First-principles data

HSE06 run on Sn2Mg2Se3Te (space group Cm) finished: volume = 26 Å3/atom
GAM run on Hf2GaN (space group P63/mmc), +1.5% uniaxial strain along [1-100] finished: volume = 16 Å3/atom
r²SCAN run on V3Si5Ge (space group C2) finished: volume = 13 Å3/atom
optB88-vdW run on TiPtTe4 (space group P-3m1) finished: volume = 28 Å3/atom
PET-OMat-S (machine-learned potential) run on Nb2WMoC4 (space group P3m1) finished: volume = 11 Å3/atom
GGA-PBEsol run on Zn2GeSiN4 (space group I-4), -3% biaxial strain in the (001) plane finished: volume = 10 Å3/atom
GGA-PBEsol run on InScS2 (space group R-3m), -1% biaxial strain in the (0001) plane finished: volume = 21 Å3/atom
HSE06 run on Al3PdFe2 (space group P-3m1) (remark: doubtful: a missing or small moment may come from starting with too little spin, or none) finished: volume = 12 Å3/atom
HSE06 run on In2OTe2 (space group I41md) finished: volume = 40 Å3/atom
LDA run on elemental fluorine (space group P21/c) finished: volume = 11 Å3/atom
GGA-PBEsol run on half-Heusler SnPdHf, +1.2% biaxial strain in the (111) plane finished: volume = 21 Å3/atom [measured: unstrained SnPdHf (F-43m): volume = 20.83 Å³/atom (diffraction)]
optPBE-vdW run on Ba4Ge3O10 (space group I4/mmm) finished: volume = 14 Å3/atom
MACE-MPA-0 (machine-learned potential) run on InOs2Ta (space group Fm-3m) finished: volume = 16 Å3/atom
PET-OMAD-S (machine-learned potential) run on Be3Zn3Se5Te (space group P3m1) finished: volume = 20 Å3/atom
r²SCAN run on AuLaNaP (space group F-43m) finished: volume = 23 Å3/atom
SCAN run on GaAg2Sc (space group P4/mmm) finished: volume = 18 Å3/atom